Simulation summary

Calculations on BaAs3 (C2/m) (+0.8% biaxial strain in the (001) plane) with PBEsol yield a calculated energy band gap of 0.0 eV.
With DD-RSH-CAM, we obtain for monoclinic InGaTe$_2$S (Cm, No. 8) a calculated energy band gap of 1.0 eV.
With HSE06, we obtain for hexagonal WP (P6$_3$/mmc, No. 194) (from an initial WZ structure) a calculated energy band gap of 0.0 eV. In the lab, WP (B31, Pnma) shows a band gap of 0 eV (a metal, no gap).
Calculations on monoclinic Sc$_2$SnSeS$_3$ (Cm, No. 8) with HSE06 yield a calculated energy band gap of 1.0 eV.
Calculations on rhombohedral NaTlSe$_2$ (R3m, No. 160) with PBEsol yield a calculated energy band gap of 0.0 eV.
With optB88-vdW, we obtain for orthorhombic In$_3$PAsBi (Imm2, No. 44) a calculated energy band gap of 0.0 eV.
With r²SCAN, we obtain for orthorhombic ScGaAl$_2$N$_4$ (Cmmm, No. 65) (under uniaxial strain of +1.5% in the [100] direction, other dimensions fixed) a calculated energy band gap of 2.5 eV.
Calculations on cubic HfNbMo$_2$ (Fm-3m, No. 225) with PBEsol yield a calculated energy band gap of 0.0 eV.
With HSE06, we obtain for rhombohedral Li$_2$Pb$_2$PSb (R3m, No. 160) a calculated energy band gap of 0.0 eV.
With mBJ, we obtain for tetragonal ZnGa$_2$GeN$_4$ (I-42m, No. 121) (ε$_{biax}$ = +1.5% in the (001) plane) a calculated energy band gap of 2.7 eV. In the lab, unstrained ZnGa2GeN4 (alloy, P63mc) shows a band gap of 3.02 eV.
Calculations on ZrTiSnSe6 (P3m1) with HSE06+D3(BJ) yield a calculated energy band gap of 0.5 eV.
Calculations on rhombohedral In$_3$Al$_2$P$_2$Sb$_3$ (R3m, No. 160) (ε$_{biax}$ = -1.5% in the (0001) plane) with PBEsol0 yield a calculated energy band gap of 1.0 eV.
With rVV10, we obtain for monoclinic NSe (C2/c, No. 15) (P = 1 GPa) a calculated energy band gap of 1.4 eV.
With TPSSh, we obtain for cubic TiAuGa (F-43m, No. 216) (ε$_{biax}$ = -2.4% in the (001) plane) a calculated energy band gap of 0.9 eV.
With HSE06, we obtain for cubic CuPd$_2$In (Fm-3m, No. 225) a calculated energy band gap of 0.0 eV.
With HSEsol, we obtain for monoclinic Cu$_2$CdGeSeSTe$_2$ (Cm, No. 8) a calculated energy band gap of 0.6 eV.
With HSE06, we obtain for tetragonal Cd$_2$ZnSe$_3$ (I-4m2, No. 119) (P = 1.5 GPa) a calculated energy band gap of 1.8 eV. Experiment gives Cd2ZnSe3 (alloy, P63mc) at ambient pressure a band gap of 1.99 eV (295 K, photoluminescence).
Calculations on tetragonal VMnSe$_2$ (P-4m2, No. 115) with MS-B86bl yield a calculated energy band gap of 0.0 eV.
Calculations on trigonal InAl$_3$Sb$_2$P$_2$ (P3m1, No. 156) (+1.5% strain applied along the [1-100] axis) with LDA (remark: doubtful: the gap is so narrow that the bands may be crossed or inverted) yield a calculated energy band gap of 0.0 eV.
Calculations on orthorhombic Cu$_2$SnSiO$_6$ (Pmm2, No. 25) (in the Cu$_2$SnGeO$_6$ lattice) with LDA+U yield a calculated energy band gap of 0.8 eV.
With LDA, we obtain for rhombohedral Pb$_2$STe (R-3m, No. 166) (P = 2 GPa) a calculated energy band gap of 0.2 eV.
Calculations on tetragonal WCo$_3$Al$_2$ (P4/mmm, No. 123) (ε$_{biax}$ = -1.5% in the (001) plane) with MS-PBEl yield a calculated energy band gap of 0.0 eV.
With B3PW91, we obtain for rhombohedral NaLi$_2$Bi (R3m, No. 160) a calculated energy band gap of 0.9 eV.
With HISS, we obtain for hexagonal ScAgGa (P-6m2, No. 187) (under uniaxial strain of +1.5% in the [1-100] direction, other dimensions fixed) a calculated energy band gap of 0.0 eV.